Computed values

| crystal | space group | system | method | remark | result | observed |
|---|---|---|---|---|---|---|
| intermetallic SrAu3Sn2(0 0 1) surface | C2/m, No. 12 | 13.2 Å film | DFT-HSE06 | - | density of electronic states g(E) within roughly 0.2 eV on either side of the Fermi level 0.251 states/eV per atom | - |
| HfCoGe (hafnium cobalt germanide) | P4/nmm, No. 129 | - | DFT-r2SCAN | - | unit-cell parameter a 3.786 Å; c-axis length 6.354 Å | - |
| Hf5TaC6 | - | (010) film, about 15 Å thick ({110} on the underlying cubic axes), with Ge for the outermost C | DFT-HSE06 | - | vacuum work function 4.91 eV | - |
| La2InGe (lanthanum indium germanide) | Amm2, No. 38 | (1 1 0)-oriented surface, 9.4 Å film | r2SCAN+SOC | - | density of electronic states g(E) within roughly 0.2 eV on either side of the Fermi level 0.798 states/eV per atom | - |
| intermetallic CrRu5Al4(1 1 0) surface | P4/mmm, No. 123 | 6.3 Å film | DFT-r2SCAN | doubtful | surface energy γ 2.50 J/m2 | - |
| intermetallic Ni2CuAl4(11-20) surface | R3m, No. 160 | 4.1 Å film | PET-OMat-S (machine-learned potential) | - | surface energy γ 1.40 J/m2 | - |
| Ca2Ni3GaGe4 | P-4m2 | neutral Ni vacancy (5-fold site), 30-atom cell | DFT-r2SCAN | - | mean outward relaxation of the nearest neighbours around the defect -0.008 Å; largest atomic shift in the host crystal 0.234 Å | - |
| VIr8Ni2 | C2/m | (100) surface, 19.5 Å film | DFT-r2SCAN | - | vacuum work function 4.82 eV | - |
| intermetallic Fe15Co | Pm-3m, No. 221 | V_Fe⁰ (site 1 of 4), 32-atom cell | PBEsol+DMFT | - | long-time d-shell moment in the paramagnet (maximum over sites) 1.851 μ_B; largest instantaneous d-shell moment m_inst 2.390 μ_B | - |
| Ni8ZnSi2 (nickel zinc silicide) | Immm, No. 71 | (0 0 1)-oriented surface, 5.3 Å film | DFT-r2SCAN | - | calculated E_gap 0.00 eV | - |
| KBaBi | - | (11-20) film, about 12 Å thick | N12-SX | - | calculated E_gap 0.15 eV | - |
| Sc3NiAl3Si2 (scandium nickel aluminum silicide) | - | thin (10-10)-oriented layer, about 11 Å thick (on the ordered crystal's own axes), with Y for the outermost Sc | WC | - | density of electronic states g(E) within roughly 0.2 eV on either side of the Fermi level 0.318 states/eV per atom | - |
| fergusonite lanthanum niobate | C2/c, No. 15 | Y_Nb, 1 in 4 | r2SCAN+D3(BJ) | - | calculated widest DOS gap near the Fermi level EF 3.429 eV; calculated occupied-unoccupied gap 0.459 eV | LaNbO4 (C2/c): optical gap 4.35 eV (from a fit that allows for excitons, at an unstated temperature, by diffuse reflectance, on a powder) |
| Hf2Bi4Cu4O8SeS3 | Amm2, No. 38 | - | SevenNet-l3i5 (machine-learned potential) | - | maximum phonon frequency at Γ (simulation cell) 600.1 cm⁻¹ | - |
| rhombohedral lanthanum aluminum oxide | - | K_La, 1 in 8 | optB86b-vdW | - | calculated widest DOS gap near the Fermi level EF 4.058 eV; calculated occupied-unoccupied gap 0.000 eV | undoped LaAlO3 (R-3c): band gap 5.6 eV (single crystal, optical measurement) |
| PtPdS4 | C2/m | - | r2SCAN+rVV10 | - | density of electronic states g(E) within roughly 0.4 eV on either side of the Fermi level 0.162 states/eV per atom | - |
| intermetallic Ti2NiPtAl10 | I4/mmm, No. 139 | - | PET-OMat-S (machine-learned potential) | - | Hill shear modulus 54.77 GPa; VRH-averaged elastic modulus E 140.9 GPa; maximum phonon frequency at Γ (simulation cell) 393.7 cm⁻¹; energy of mixing ΔE_mix (reference states: TiNiAl5 and TiPtAl5, both in space group P4/mmm) 2.264 meV per atom; Hill-averaged Poisson ratio 0.286; longitudinal sound speed in the polycrystalline material 6.331 km s⁻¹ | - |
| Al2WO6 | P-31m | neutral Al vacancy, 27-atom cell, from the pure elements | DFT (LDA) | doubtful: it includes the strain energy of another functional's geometry | defect formation enthalpy ΔHf 12.50 eV | - |
| intermetallic BaSr(3 1 1) surface | Fd-3m, No. 227 | 11.5 Å film | DFT-HSE06 | - | vacuum work function 2.40 eV | - |
| 4H-tin(IV) sulfide | P6_3mc, No. 186 | Hf_Sn, 25% Hf | DFT-HSE06 | - | calculated widest DOS gap near the Fermi level EF 1.997 eV; calculated occupied-unoccupied gap 1.997 eV | undoped SnS2 (4-layer polytype, P63mc): band gap 2.22 eV (optical absorption) |
| intermetallic Sc4PtCu2Ga | R-3m, No. 166 | - | DFT-PBEsol | - | density of electronic states g(E) within roughly 0.4 eV on either side of the Fermi level 0.692 states/eV per atom | - |
| TaHfS2Se2 | P3m1, No. 156 | - | rVV10 | - | density of electronic states g(E) within roughly 0.4 eV on either side of the Fermi level 0.371 states/eV per atom | - |
| Y2Ge3N4O3 | P-421m | - | MACE-MPA-0 (machine-learned potential) | - | C44 54.24 GPa; Hill-averaged Poisson ratio 0.292; longitudinal sound speed in the polycrystalline material 6.556 km s⁻¹; transverse wave speed cT in a polycrystalline solid 3.555 km s⁻¹; elastic Debye temperature θD 497.5 K | - |
| intermetallic FeIr3 | P4/mmm, No. 123 | - | vdW-DF | - | density of electronic states g(E) within roughly 0.4 eV on either side of the Fermi level 1.061 states/eV per atom; maximum local spin moment 2.387 μ_B | - |